DFT results

With DFT (LDA), we obtain for chromium cobalt oxide (CrCo3O8) (No. 166) a magnetic moment of 0.20 μ_B/atom.

Calculations on the (0001) surface of Mn3Sn (P63/mmc) (8.6 Å film) with DFT (r2SCAN) yield a magnetic moment of 2.56 μ_B/atom.

With DFT (LDA), we obtain for a (110) slab of RuNiCu3 intermetallic (No. 107) (7.1 Å thick) a magnetic moment of 0.19 μ_B/atom.

Calculations on Cu2Sb-type manganese aluminum germanide (No. 129) with DFT (LDA) yield a magnetic moment of 0.65 μ_B/atom. As measured, it has a net moment of 0.567 μB/atom (extrapolated to 0 K, by magnetisation measurements, on a single crystal).

Calculations on the (100) surface of LuCoMnSi2 (I-4m2) (7.7 Å film) with DFT (PBE) yield a magnetic moment of 0.54 μ_B/atom.

With DFT (PBE), we obtain for a (101) slab of strontium cobalt arsenide (SrCo2As2) (No. 139) (7.5 Å thick) a magnetic moment of 0.00 μ_B/atom.

With DFT (PBEsol), we obtain for RuCoNiAl intermetallic (No. 216) a magnetic moment of 0.47 μ_B/atom.

Calculations on Al4 Co2 Cu1 Ni1 Ru4 (No. 12) with DFT (LDA) yield a magnetic moment of 0.15 μ_B/atom.